Calculated properties

La2NiO4 (space group I4/mmm), +1.8% shear strain between [100] and [001]; vdW-DF-cx (remark: not the ground state); density of states within about 0.2 eV of the Fermi level: 0.238 states/eV per atom; spin polarisation near the Fermi level: -19.49 %; largest spin moment on one atom: 0.659 μB [expt.: unstrained La2NiO4 (phase not stated): ordered moment 1.68 μB (for Ni, neutron diffraction)]
NbSn3S7Se (space group R3m, no. 160); DFT (PBEsol); calculated band gap: 0.0 eV
Mo2InGaO8 (space group Imm2), +3% shear strain between [001] and [010]; PBEsol+DMFT; calculated band gap: 0.0 eV
NiSiP2 (space group P-4m2, no. 115), +0.5% biaxial strain in the (001) plane; HSE06 hybrid DFT; density of states within about 0.2 eV of the Fermi level: 0.242 states/eV per atom; mean Fermi velocity: 7.743 10⁵ m/s
LuCo3CuC (space group P6/mmm); MACE-MPA-0 (machine-learned potential); volume: 12 Å³ per atom
C2H7NS (space group Cc, no. 9); r²SCAN+rVV10; lattice constant a: 5.182 Å; lattice constant b: 9.145 Å; lattice constant c: 8.779 Å; density: 1.250 g/cm³; mean distance to the nearest neighbour: 1.144 Å; β of the conventional cell: 99.74 ° [expt.: a = 5.187, b = 9.311, c = 8.847 Å (193 K, X-ray diffraction, on the paper's own axes)]
RbAgSiF6 (space group P312); rMS-RPBEl; energy of formation: -2.5 eV per atom
WMoAs2Br2 (space group P3m1, no. 156), +1% biaxial strain in the (0001) plane; vdW-DF; hole mass (harmonic mean over directions): 7.135 m_e
Ba9Ge4O (space group I4/m, no. 87); SevenNet-0 (machine-learned potential); energy of formation: -0.8 eV per atom
BaNbP2O8 (space group P-3m1, no. 164), +1.12% shear strain between [0001] and [1-100]; SevenNet-0 (machine-learned potential); energy relative to the unstrained cell: 0.083 meV/atom; shear stress: 0.149 GPa
copper cadmium tin sulphide (Cu2CdSnS4) (space group C2, no. 5); r2SCAN meta-GGA; energy relative to the I-42m order: 4.394 meV/atom
AsS (space group Fm-3m); r2SCAN meta-GGA; density of states within about 0.2 eV of the Fermi level: 0.587 states/eV per atom; mean Fermi velocity: 12.12 10⁵ m/s
Sc6BC (space group P2/m, no. 10), -1.6% biaxial strain in the (001) plane; r2SCAN meta-GGA; longest distance from B to its first shell of neighbours: 2.378 Å; strain normal to the (001) plane: 0.607 %
CoNi5Cu4 intermetallic (space group P4/mmm, no. 123), -0.8% uniaxial strain along [100]; DFT (PBEsol); net moment: 0.3 μB per atom
magnesium cadmium zinc sulfide (Mg3Cd2ZnS6) (space group P3m1, no. 156); HSE06 hybrid DFT; calculated smallest direct gap: 2.819 eV; hole mass (harmonic mean over directions): 0.646 m_e
Pd2SSe (space group P-4m2, no. 115); DFT (PBEsol); energy of formation: -0.3 eV per atom
Ruddlesden–Popper Sr3Ti2O7 (space group I4/mmm); HSE06 hybrid DFT; volume: 13 Å³ per atom [expt.: volume 12.92 Å³/atom (diffraction)]
Ag7Cu (space group I4/mmm); HSE06 hybrid DFT; energy of formation: 0.0 eV per atom
MgLa2Zn3 intermetallic (space group P4/mmm, no. 123), +3% shear strain between [110] and [001]; HSE06 hybrid DFT; calculated band gap: 0.0 eV
Sr2Ca2SiGe (space group Imma, no. 74), -1.5% biaxial strain in the (001) plane; HSE06 hybrid DFT; calculated smallest direct gap: 0.901 eV; energy relative to the unstrained cell: 2.672 meV/atom; mean in-plane stress, positive in tension: -0.821 GPa
WAg2Co intermetallic (space group Cmcm, no. 63); DFT (PBEsol); volume: 15 Å³ per atom
GeO2 (space group Pa-3); PET-OMat-S (machine-learned potential); shear modulus (Hill average): 139.5 GPa; Young's modulus (Hill average): 348.4 GPa; elastic constant C11: 414.2 GPa; elastic constant C12: 139.5 GPa; elastic constant C44: 141.0 GPa; Poisson's ratio (Hill average): 0.249 [expt.: GeO2 (amorphous): Young's modulus 43 GPa, Poisson's ratio 0.21; GeO2 (amorphous, vitreous): shear modulus 18.9 GPa (77 K)]
magnesium cadmium mercury selenide (MgCdHg2Se4) (space group P3m1, no. 156), -2% biaxial strain in the (0001) plane; PET-OMAD-S (machine-learned potential); energy relative to the unstrained cell: 5.412 meV/atom; mean in-plane stress, positive in tension: -1.599 GPa
Ga3AlPAs3 (space group P3m1, no. 156), +2% biaxial strain in the (10-10) plane, other dimensions held; r2SCAN meta-GGA; mean electron mass: 0.08 electron masses